formula & space group & case & functional & remark & atomic volume [Å³ per atom] & observed \\
\hline
Sn2GeSi5 & P1 & - & GGA-PBEsol & - & 23.7 & - \\
Ca$_{3}$La$_{6}$BC$_{2}$Pb$_{3}$ & #12 & - & MACE-MPA-0 (machine-learned potential) & - & 28.0 & - \\
ScO2 & Fm-3m & - & DFT-LDA & - & 10.3 & - \\
SrBi$_{2}$PbO$_{6}$ & #146 & - & GGA-PBEsol & - & 16.1 & - \\
YGaF$_{6}$ & #225 & - & GGA-PBEsol & - & 16.6 & - \\
MnIn12 & Im-3 & at 1 GPa & GGA-PBEsol & - & 23.5 & - \\
WNi5Al4 & P4/mmm & +3% biaxial strain in the (001) plane & HSE06 hybrid DFT & - & 12.1 & - \\
Cd5ZnSSe5 & P3m1 & - & r2SCAN meta-GGA & - & 27.3 & - \\
Ge$_{2}$SnSSe$_{2}$ & #5 & C2-ordered, unlike-pair fraction 56% & DFT-LDA & - & 22.1 & - \\
TiAgCoCu & #47 & - & MACE-MPA-0 (machine-learned potential) & doubtful: it relaxed to a cell whose proportions differ from the given one's by over 8% & 14.0 & - \\
MnTa3B4 & Pmm2 & - & GGA-PBEsol & - & 10.5 & - \\
NbRh & #10 & - & r2SCAN meta-GGA & - & 15.7 & NbRh (P4/mmm): volume 15.38 Å³/atom (diffraction) \\
BaLaFe$_{4}$O$_{7}$ & #82 & - & GGA-PBEsol & - & 14.1 & - \\
FeAu3F7 & Cmmm & - & GGA-PBEsol & - & 16.7 & - \\
CoCu$_{2}$Ti$_{4}$ & #166 & - & HSE06 hybrid DFT & - & 15.0 & - \\
TaCo$_{2}$ & #227 & (001) biaxial strain, ε = +1.5% & AM05 & - & 12.3 & unstrained TaCo2 (Fd-3m): volume 12.59 Å³/atom (diffraction) \\